The (010) surface of Sc3NiCu2 (Cmmm) (13.4 Å film) was studied in r2SCAN, where its vacuum work function equals 3.47 eV.
A (11-20) slab of Al₂CuNi₃Hf₂ (P3m1) (6.1 Å thick) was studied in PBEsol, where its surface energy σ equals 2.26 J m⁻².
A (010) slab of CrAgBaTe₃ (P2₁/m) (8.5 Å thick) was studied in WC, where its vacuum work function equals 3.79 eV.
Within r2SCAN+rVV10, a (010) slab of Rb₂HOBr (P2₁/m) (4.4 Å thick) is found to have a surface energy σ of 0.29 J m⁻².
Ru-site Mn (Mn(Ru)) in Ru₄BaSb₁₂ (Im-3) (1 of 8 replaced) was studied in PET-OMat-S (machine-learned potential), where its substitutional energy equals 0.60 eV.
Neutral Ta on the Nb site (Ta(Nb)) (site 1 of 3) in ordered Ta₀.₁₂₅Nb₀.₈₇₅ (I4/mmm) (Ta-rich environment, 32 atoms per supercell) was studied in SevenNet-0 (machine-learned potential), where its ΔEf equals -0.05 eV.
Experiment gives Zr6CoSn2 (P-62m) a = 7.973, c = 3.45 Å (polycrystal, powder X-ray diffraction). Within r2SCAN, Zr6CoSn2 (P-62m) is found to have an a of 7.975 angstrom and a lattice constant c of 3.498 angstrom.
Within r2SCAN+D3(BJ), Sb₆Se₆TeS₂ (Cm) is found to have a mean atomic volume of 27.3 Å³ per atom.
Measurements on Ga2Ru (Fddd) find a band gap of 0.42 eV (thermal gap). Ga₂Ru (Fddd) was studied in HSEsol, where its calculated bandgap energy equals 0.60 eV.
Within PBEsol, the (0001) surface of Nb2V3Mo2 (R-3m) (6.2 Å film) is found to have a net magnetic moment μ of 0.46 μ_B/atom.
A (10-10) slab of AgScSe₂ (P-3m1) (10.0 Å thick) was studied in r2SCAN, where its electron affinity χ equals 4.50 eV.
Within PET-OMat-S+D3(BJ) (machine-learned potential), a neutral missing As atom (v(As)) (site 4 of 5) in Ga₂In₄PAs₅ (Pmm2) (pure-element reservoirs, 24-atom supercell) is found to have a ΔEf of 1.91 eV.
A neutral missing Cu atom (v(Cu)) (next to 2 Cu and 10 Pt) in CuPt₂ (P-1) (Pt-rich environment, 36 atoms per supercell) was studied in SevenNet-l3i5 (machine-learned potential), where its ΔEf equals 0.75 eV.
Within PBEsol, TaRh6Pt5 (Cmmm) is found to have a near-Fermi-level density of states (DOS, window half-width ≈ 0.4 eV) of 1.153 states/eV per atom, an arithmetic mean of the Voigt and Reuss shear moduli of 139.4 GPa, an aggregate Young's modulus Y (VRH) of 360.2 GPa, a Poisson's ratio (Voigt–Reuss–Hill average) of 0.292, an isotropic aggregate VP of 5.273 km s⁻¹ and a transverse sound velocity vt of the polycrystalline aggregate of 2.857 km s⁻¹.
Within WC, SnPdLa (P-62m) (remark: doubtful: it includes the strain energy of another functional's geometry) is found to have a heat of formation of -0.96 eV/atom.
HgZnSn₄Pb₂Se₈ (C2/m) was studied in PBEsol (remark: doubtful: the cell and its end members may not have kept one structure), where its ΔE_mix vs. P2/m PbSn₂HgSe₄ and P2/m PbSn₂ZnSe₄ equals 2.127 meV per atom.
Pb substituting for K in K2AuMnBr6 (P-1) (1 in 6) was studied in PBEsol, where its a equals 6.966 angstrom, its cell parameter along the b axis equals 7.067 angstrom, its lattice constant c equals 7.928 angstrom and its relative change in mean atomic volume equals 0.645 %.
Within HSE06, Ta-site Hf (Hf(Ta)) in Mo₃W₅Ta (P-1) (1 of 4 replaced) is found to have a near-Fermi-level density of states (DOS, window half-width ≈ 0.4 eV) of 0.339 states/eV per atom.
Within HSE06, ordered Sn₀.₁₂₅Ge₀.₇₅Si₀.₁₂₅ (R3m) is found to have a near-Fermi-level density of states (DOS, window half-width ≈ 0.4 eV) of 0.018 states/eV per atom.
Within HSE06, a (110) slab of ZnIr₃Fe₂ (P4/mmm) (3.8 Å thick) (remark: doubtful: it includes the strain energy of another functional's geometry) is found to have a surface energy σ of 2.52 J m⁻².
Within r2SCAN, a (101) slab of Zn₂Rh₃Mo (P4/mmm) (10.9 Å thick) is found to have a near-Fermi-level density of states (DOS, window half-width ≈ 0.2 eV) of 0.661 states/eV per atom.
The (110) surface of La2InGa (Fm-3m) (10.8 Å film) was studied in r2SCAN+D3(BJ)-ATM, where its near-Fermi-level density of states (DOS, window half-width ≈ 0.2 eV) equals 0.714 states/eV per atom.
Si-site Se (Se(Si)) in chalcopyrite-type zinc silicon phosphide (1 of 8 replaced) was studied in MACE-MPA-0 (machine-learned potential), where its substitutional energy equals 2.28 eV.
Within HSE06, a (010) slab of Rh₂V (Pnma) (8.1 Å thick) (remark: doubtful: it includes the strain energy of another functional's geometry) is found to have a surface energy σ of 2.48 J m⁻².